AmMn4La3O12 (space group Pm); DFT-HSE06; computed direct band gap: 0.40 eV
LiUSn2S5 (space group Cmc21); r²SCAN+rVV10; Li–S nearest-neighbor distance: 2.39 Å; U–S nearest-neighbor distance: 2.60 Å; Sn–S nearest-neighbor distance: 2.61 Å
parkerite-type Bi2Pd3Se2; DFT-r2SCAN (remark: metallic, and in good metals electrons carry most of the heat); Pugh's ratio B/G: 4.37; longitudinal acoustic velocity: 2.85 km/s; sound velocity vT (shear mode): 1.19 km/s; average acoustic velocity: 1.35 km/s; Debye temperature: 143 K; lower limit of lattice thermal conductivity: 0.37 W/(m K); vs expt.: Debye temperature 150 K (polycrystal, calorimetric, relaxation calorimetry)
InMg2LaSi (space group I4mm); DFT-r2SCAN; site-projected magnetic moment of La: 0.09 Bohr magnetons
Pd5AgP (space group P4/mmm); DFT-r2SCAN; average partial charge on palladium by Bader partitioning: -0.06 e; average partial charge on silver by Bader partitioning: 0.14 e; average partial charge on phosphorus by Bader partitioning: 0.14 e
CuAg2BrCl3 (space group R-3m); r²SCAN+U; Cl 3p orbital occupancy per atom: 5.6; centroid of the occupied Cl 3p PDOS (EF = 0): -3.00 eV
WCs2I6 (space group Fm-3m); r²SCAN+U+rVV10; effective mass of electrons: 3.20 mₑ
GaPSe2S2 (space group P222); DFT-HSE06; computed direct band gap: 2.82 eV; computed energy gap including spin-orbit interaction: 2.58 eV
HfCuKF7 (space group Cmcm); DFT-r2SCAN; elastic constant C11: 78.3 GPa; elastic constant C12: 25.6 GPa; elastic constant C13: 30.2 GPa; elastic constant C22: 174 GPa; elastic constant C23: 41.6 GPa; elastic constant C33: 131 GPa
VAgTl2Se4 (space group Fddd); r²SCAN+rVV10; atomic volume: 27.5 Å3/atom
IrCuAcO5 (space group P-1); r²SCAN+U; Cu-projected spin moment magnitude from a calculation with spin-orbit coupling: 0.58 Bohr magnetons; Ir-projected spin moment magnitude from a calculation with spin-orbit coupling: 0.69 Bohr magnetons
Tl3TbY2Te6 (space group C2/m); r²SCAN+rVV10; effective mass of electrons: 0.60 mₑ
Li2TeI6 (space group R-3); r²SCAN+rVV10; energy offset between the first and second valence bands: 0.03 eV
K3SbO4 (space group P2/c); DFT-r2SCAN; pressure coefficient of the band gap dE_g/dP: 93.9 meV/GPa; computed hydrostatic deformation potential of the gap (dE_g/dlnV): -5.21 eV; computed direct band gap deformation potential ∂Eg,dir/∂ln V: -5.75 eV; bulk modulus: 55.6 GPa
NiTaCs2S4 (space group Fddd); r²SCAN+rVV10; effective mass of electrons: 34.00 mₑ
CdK2Ge2O6 (space group C2221); DFT-r2SCAN; formation energy relative to the convex hull: 2 meV per atom; cohesive energy Ec: 4.32 eV atom⁻¹; density: 3.91 g/cc
ScAg5Zn6 (space group Immm); DFT-r2SCAN; lightness (L*): 88; CIELAB a* (+ red, − green): 1; color parameter b*: 5; C*: 5
Ir2Re (space group Cmcm); DFT-r2SCAN; mean Re Bader volume: 13.1 Å³; mean Ir Bader volume: 14.8 Å³
Zr2CN (space group R-3m); DFT-r2SCAN; Im ε_inter at ħω = 3 eV: 5.8; Im ε_inter at ħω = 5 eV: 8.8
Rb2Zn(H2P2O7)2·2H2O (space group P-1); DFT-r2SCAN; elastic constant C24: 3.3 GPa; elastic constant C25: 3.4 GPa; elastic constant C26: -3.8 GPa; elastic constant C34: 5.4 GPa; elastic constant C35: 5.1 GPa; elastic constant C36: 1.7 GPa
MgAcLaO4 (space group Cmcm); r²SCAN shifted to the HSE06 gap; a-axis refractive index at 589 nm: 2.04; RI at 589 nm (along b): 2.11; refractive index n in the crystallographic c direction at λ = 589 nm: 2.04
Sn4Au3Ba2Ge (space group P-4m2); DFT-r2SCAN; width of the hyperbolic region: 0.00 eV; absorptive part ε2 of the interband dielectric function averaged from 800 to 2500 nm: 36
Ga6MgCa5 (space group Immm); DFT-r2SCAN; resistivity–mean free path product along the worst axis: 35.7 ×10⁻¹⁶ Ω m²
Li2NpO4 (space group Pnma); r²SCAN+U; E_f: -2.73 eV atom⁻¹; vs expt.: Li2NpO4 (phase not stated): formation enthalpy -1828.2 kJ/mol (298.15 K)